Simulation summary

cuprite dicopper oxide by r2SCAN+D3(BJ) => bulk modulus B 130 GPa [measured: bulk modulus 110 GPa (cuprite, low-temperature limit)]
intermetallic Ru2CuAl (space group Pmn2_1) by PBEsol => DOS within ~0.2 eV of EF 0.931 states/eV per atom
InCrO3 (space group R3c), -1% biaxial strain in the (11-20) plane by PET-OMat-S (machine-learned potential) => volume per atom 11.4 Å^3/atom
calcium zirconium titanium oxide (Ca2ZrTiO6) (space group I4/m) by PBEsol (remark: doubtful) => mh* (harmonic average over directions) 0.723 m₀
SrCaTi2O6 (space group I-42m), -2.4% biaxial strain in the (001) plane by PBEsol (remark: without LO-TO splitting) => highest optical phonon frequency at Γ 842 cm-1
intermetallic CoNi2Cu3 (space group Cm) by PBEsol => DOS within ~0.2 eV of EF 1.315 states/eV per atom, spin polarization near EF -71.80 %, maximum site-projected spin moment 1.600 μ_B
HfSi3CGe3 (space group Pmm2), ε_biax = -3% in the (100) plane by PBEsol => maximum first-shell bond length around hafnium 2.166 angstrom, ε⊥ (normal to the (100) plane) 2.495 %
titanium monosulphide (TiS) (space group P6_3/mmc) by PBEsol => length of lattice vector a 3.208 angstrom, lattice parameter c 6.416 angstrom, ρ 4.642 g/cm^3, nearest-neighbor distance averaged over all atoms 2.450 angstrom, smallest first-neighbour distance of sulfur 2.450 angstrom, maximum first-shell bond length around sulfur 2.450 angstrom [measured: a = 3.305, c = 6.36 Å, density 4.46 g/cm³ (hexagonal, theoretical density)]
Ba2HgGeO5 (space group Pmm2) by PBE => E_f -1.67 eV per atom
potassium bismuth tin oxide (KBiSn2O6) (space group Fm-3m) by r2SCAN => conduction-band effective mass 0.29 m₀
Li16Ta2N8O (space group R-3), ε_biax = -1.5% in the (0001) plane by PBE => length of lattice vector a 5.890 angstrom, lattice parameter c 25.83 angstrom, ρ 3.857 g/cm^3, nearest-neighbor distance averaged over all atoms 2.000 angstrom, smallest first-neighbour distance of oxygen 2.010 angstrom, maximum first-shell bond length around oxygen 2.015 angstrom
wurtzite zinc monoxide (space group P6_3mc) by SevenNet-l3i5+D3(BJ) (machine-learned potential) => C44 34.44 GPa [measured: C44 44.3 GPa (wurtzite)]
cesium lanthanum silicide (CsLaSi4) (space group Pmmm) by PBEsol => ρ 3.918 g/cm^3, nearest-neighbor distance averaged over all atoms 2.706 angstrom, length of lattice vector a 3.928 angstrom, b 4.418 angstrom, lattice parameter c 9.380 angstrom, mean bond length between the Cs site and its 16 nearest neighbours 3.943 angstrom
indium scandium oxide (InScO3) (space group P2/m) by SevenNet-0 (machine-learned potential) => E_f -2.44 eV per atom
hafnium zirconium selenide (Hf2ZrSe6), atomically thin sheet, strained +3% along both in-plane axes by PBEsol => calculated electronic band gap 0.75 eV
NaLaTi2O6 (space group Amm2), -2.4% biaxial strain in the (010) plane by PBEsol => maximum first-shell bond length around sodium 2.797 angstrom, ε⊥ (normal to the (010) plane) 1.867 %
Cd2SSe (space group Pm), [100] axis strained uniaxially by -1.5% by PET-MAD-S 1.6 (machine-learned potential) => strain energy Es 0.856 meV atom⁻¹, uniaxial normal stress (compression negative) -0.666 GPa
AgCu5Sn2 (space group Pm) by PBE (remark: doubtful: it includes the strain energy of another functional's geometry) => E_f 0.05 eV per atom
In2SeS (space group R3m) by PBE+D3(BJ) => mh* (harmonic average over directions) 0.211 m₀
barium calcium titanium oxide (BaCaTi2O6) (space group P4/mmm), ε_biax = -2.4% in the (110) plane by PBE => strain energy Es 16.91 meV atom⁻¹, average in-plane stress (σxx + σyy)/2 (tensile > 0) -9.357 GPa
GeSc2Se2Te2 (space group Imm2), at 4 GPa by r2SCAN (remark: doubtful: the gap is so narrow that the bands may be crossed or inverted) => calculated electronic band gap 0.11 eV
PbTe2O5 (space group P21/c) by PBEsol (remark: doubtful) => mh* (harmonic average over directions) 2.408 m₀
Ge7Si5 (space group Cm), -1.2% biaxial strain in the (001) plane by Tersoff (force field) => volume per atom 21.1 Å^3/atom
CaBe2CS (space group P3m1) by SevenNet-l3i5 (machine-learned potential) => lowest zone-center optical phonon frequency (negative if imaginary) 165.8 cm-1
sodium lanthanum lead oxide (NaLaPb2O6) (space group I-42m), using the NaLaTi2O6 cell parameters by PBE => conduction-band effective mass 0.25 m₀
Ag3MnI6O18 (space group P-1) by PBE+U => length of lattice vector a 6.673 angstrom, b 7.005 angstrom, lattice parameter c 10.22 angstrom
chromium iron boride (CrFeB4) (space group P-6m2), [1-100] axis strained uniaxially by +2% by PBEsol => DOS within ~0.2 eV of EF 0.476 states/eV per atom, strain energy Es 2.969 meV atom⁻¹, uniaxial normal stress (compression negative) 6.286 GPa
rutile hafnium dioxide by BLYP => calculated electronic band gap 3.71 eV [measured: HfO2 (phase not stated): band gap 6.0 eV]
phosphorus(III) oxide (P2O3) (space group Fd-3m) by rev-vdW-DF2 => Hill-averaged shear modulus GH 5.18 GPa, Hill Young's modulus EH 12.91 GPa, C11 13.03 GPa, C12 6.21 GPa, C44 6.85 GPa
Cs2FI (space group R-3m), external pressure of 3 GPa by PBE0@PBE => calculated direct band gap 5.492 eV
Zr2As3NS12 (space group Pm) by r2SCAN => E_f -0.44 eV per atom
GaAl6BP8 (space group P-42m) by PET-OMAD-S (machine-learned potential) => volume per atom 19.1 Å^3/atom